{"formula": "Cs4HgS2", "sg": "R-3m, rhombohedral", "xc": "r²SCAN+rVV10", "cell volume per atom [Å3/atom]": 39.4}
{"formula": "α-FePO4", "xc": "HSE06", "cell volume per atom [Å3/atom]": 14.6, "observed": "volume = 13.66 Å³/atom (293 K, diffraction)"}
{"formula": "Zr2MoO7", "sg": "P2_1/c, monoclinic", "xc": "r²SCAN+rVV10", "cell volume per atom [Å3/atom]": 12.0}
{"formula": "Co2GeO5", "sg": "Pnma", "xc": "r²SCAN+U", "cell volume per atom [Å3/atom]": 11.2}
{"formula": "MgNb2B2", "sg": "P4/mbm, tetragonal", "xc": "r²SCAN", "cell volume per atom [Å3/atom]": 12.5}
{"formula": "Li4MgMnN4", "sg": "Pmmn", "xc": "r²SCANh", "cell volume per atom [Å3/atom]": 10.1}
{"formula": "SrMn3HfN5", "sg": "R3m", "xc": "r²SCAN", "cell volume per atom [Å3/atom]": 12.4}
{"formula": "Ba3Cu2O5", "sg": "Cmcm", "xc": "r²SCAN", "cell volume per atom [Å3/atom]": 16.8}
{"formula": "LiCaNdF6", "sg": "P3", "xc": "r²SCAN", "cell volume per atom [Å3/atom]": 12.0}
{"formula": "Ca2Mg3CdNiS7", "sg": "P1, triclinic", "xc": "r²SCAN", "cell volume per atom [Å3/atom]": 19.1}
{"formula": "ZrNbO4", "sg": "C2/m, monoclinic", "xc": "r²SCAN", "cell volume per atom [Å3/atom]": 11.8}
{"formula": "BaPt5In2", "sg": "Pna21", "xc": "r²SCAN", "cell volume per atom [Å3/atom]": 20.5}
{"formula": "BaYCuO3", "sg": "Pbcm", "xc": "r²SCAN", "cell volume per atom [Å3/atom]": 17.8}
{"formula": "CmPS3", "sg": "P2_1/m, monoclinic", "xc": "HSE06+D3", "cell volume per atom [Å3/atom]": 19.1}
{"formula": "RbBaNbO4", "sg": "P2_1/c, monoclinic", "xc": "r²SCAN", "cell volume per atom [Å3/atom]": 19.2}
{"formula": "CdOI2", "sg": "P-3", "xc": "r²SCAN+rVV10", "cell volume per atom [Å3/atom]": 28.6}
{"formula": "Pt2HgCd", "sg": "P4/mmm", "xc": "r²SCAN", "cell volume per atom [Å3/atom]": 17.3}
{"formula": "Gd2NiO4", "sg": "I4/mmm, tetragonal", "xc": "r²SCAN+U", "cell volume per atom [Å3/atom]": 12.3}
{"formula": "CoGaGe2", "sg": "I4/mmm, tetragonal", "xc": "r²SCAN", "cell volume per atom [Å3/atom]": 15.7}
{"formula": "CaMgO2", "sg": "C2/c, monoclinic", "xc": "r²SCAN+U", "cell volume per atom [Å3/atom]": 11.7}
{"formula": "Bi3InSe6", "sg": "P3m1, trigonal", "xc": "r²SCAN+rVV10", "cell volume per atom [Å3/atom]": 29.2}
{"formula": "Ga2AlB3", "sg": "P-1, triclinic", "xc": "r²SCAN", "cell volume per atom [Å3/atom]": 12.6}
{"formula": "Y2RhSb", "sg": "Pnma, orthorhombic", "xc": "r²SCAN", "cell volume per atom [Å3/atom]": 25.6}
{"formula": "Li2Nb3O3", "sg": "Cm, monoclinic", "xc": "r²SCAN", "cell volume per atom [Å3/atom]": 11.1}